Simulation summary

Task: estimate the HSE06@PBE result for the (010) surface of LiNa₂N₃O₆ (No. 44) (slab thickness = 5.1 Å).
Answer: computed smallest direct gap 4.566 eV

Q: What does SevenNet-l3i5 (machine-learned potential) give for Ni₃CoYB (No. 21)?
A: The volume is 12.4 Å³/atom.

Task: estimate the PBEsol result for Al₃BP₄ (No. 215).
Answer: bulk modulus 100 GPa

Task: estimate the PBEsol result for Cs2NaScI6 (Fm-3m).
Answer: volume 41.6 Å³/atom

Task: estimate the PBE result for the (110) surface of ordered Hf₀.₅Zr₀.₅O₂ (No. 88) (slab thickness = 7.2 Å).
Answer: surface energy 0.92 J/m2

Q: What does WC give for the (100) surface of Mo2AsP (Pmn21) (8.2 Å film)?
A: The density of states within about 0.2 eV of the Fermi level is 0.762 states/eV per atom.

Task: estimate the LDA result for a neutral lattice vacancy in trigonal elemental selenium (No. 152) (referenced to the elemental phases, 27 atoms per supercell, biaxial ε∥ = +3% in (0001)) (remark: doubtful: it includes the strain energy of another functional's geometry).
Answer: formation energy 1.57 eV

Q: What does r2SCAN give for a Ga dopant on a C site in CsCNS (No. 62) (1 of 8 replaced)?
A: The lattice constant a is 8.392 Å, the lattice constant b is 6.254 Å, the lattice constant c is 8.336 Å, the mean distance from the doped site to its nearest neighbour is 1.778 Å and the change in volume per atom is 2.245 %.

Task: estimate the r2SCAN result for WNbSe₄ (No. 187).
Answer: density of states within about 0.4 eV of the Fermi level 0.396 states/eV per atom

Task: estimate the PBEsol result for SnLiSc (No. 216).
Answer: density of states within about 0.4 eV of the Fermi level 0.232 states/eV per atom

Task: estimate the r2SCAN result for Zn₂GaAlIn₂O₈ (No. 160) (remark: doubtful: the cell and its end members may not have kept one structure).
Answer: energy of mixing from InGaZnO4 and InAlZnO4 in the R3m structure 1.600 meV/atom

Task: estimate the HSE06 result for the (100) surface of Cs2SnBrCl5 (I4mm) (14.8 Å film).
Answer: ionization energy 7.93 eV

Q: What does HSE06@PBE give for the (001) surface of monoclinic zinc tungsten oxide (slab thickness = 10.0 Å)?
A: The ionization energy is 9.02 eV.

Q: What does HSE06 give for BaSrTi2O6 (R3m)?
A: The computed band gap is 3.75 eV.
When BaSrTi2O6 (alloy, Pm-3m) is measured, the band gap is 3.46 eV (film, optical absorption edge).

Task: estimate the PBEsol+D3(BJ) result for PbMgCa₂Ge₂ (No. 115).
Answer: volume 25.8 Å³/atom

Q: What does PBE+D3 give for a neutral Cu interstitial in trigonal Te (P3121) (27-atom cell, from the pure elements) (remark: doubtful: it includes the strain energy of another functional's geometry)?
A: The formation energy is 1.13 eV.